Calculated properties

AgCuTa2O6 (R32), +1% [0001] uniaxial strain by HSE06 hybrid DFT (remark: doubtful: it includes the strain energy of another functional's geometry) -> energy relative to the unstrained structure 1.962 meV atom⁻¹
layered perovskite rubidium lanthanum tantalate, +3% (110) biaxial strain, out-of-plane dimension fixed by HSE06@PBE -> calculated lowest direct bandgap 4.310 eV
B1 indium(III) arsenide by GFN1-xTB (tight binding) -> relative energy vs. the wurtzite polymorph -369.4 meV atom⁻¹
TaNbSeSTe2 (P3m1) by rev-vdW-DF2 -> average volume per atom 23.9 Å³/atom
α-sodium trioxovanadate(V), +1% (100) biaxial strain, out-of-plane dimension fixed by HSE06 hybrid DFT -> calculated energy band gap 4.81 eV [experimental value: unstrained NaVO3 (C2/c): band gap 3.1 eV (powder, 295 K, diffuse reflectance)]
Ba3Mg2Hf3Sb10 (Amm2) by PET-MAD-S 1.6 (machine-learned potential) (remark: without LO-TO splitting) -> highest phonon wavenumber at q = 0 (without LO–TO splitting) 257 cm-1
Rh2Co4Ni (Imm2), (100) in-plane biaxial strain of -2.4% by DFT (PBE) -> D(E) averaged from about 0.2 eV below to about 0.2 eV above EF 1.314 states/eV per atom, spin polarization near the Fermi level -32.81 %, largest local spin magnetic moment μ_spin 1.782 μ_B, energy relative to the unstrained structure 18.29 meV atom⁻¹, mean in-plane normal stress in the tension-positive convention -10.50 GPa
tin(IV) nitride (P31c), -1.2% [1-100] uniaxial strain by SevenNet-l3i5 (machine-learned potential) -> energy relative to the unstrained structure 0.894 meV atom⁻¹, uniaxial stress (tension positive) -1.347 GPa